Q: What does PBEsol give for wurtzite zinc monosulfide [P63mc, #186] (+2.25% (0001) biaxial strain)?
A: The elastic constant C33 is 135.7 GPa, the elastic constant C44 is 29.12 GPa, the energy relative to the unstrained cell is 7.944 meV/atom, the mean in-plane stress, positive in tension is 3.318 GPa, the Poisson's ratio (Hill average) is 0.292 and the longitudinal speed of sound in a polycrystal is 5.273 km/s.
Experiment gives unstrained ZnS (P63mc) a C33 of 140 GPa (single crystal, ultrasonic), a C44 of 28.6 GPa and a Poisson's ratio of 0.31 (single crystal). Experiment gives unstrained ZnS (sphalerite, F-43m) a longitudinal speed of sound of 5.31 km/s.

Q: What does PBEsol give for InGaAlAs3 [Imm2] (remark: without LO-TO splitting)?
A: The top optical phonon is 358 cm-1.

Q: What does PBEsol give for Ta2NbN3 [R32]?
A: The volume is 10.7 Å³/atom.

Q: What does r2SCAN+D3(BJ) give for brucite MgH2O2 [P-3m1, #164] (under 3 GPa pressure)?
A: The calculated smallest direct gap is 5.654 eV.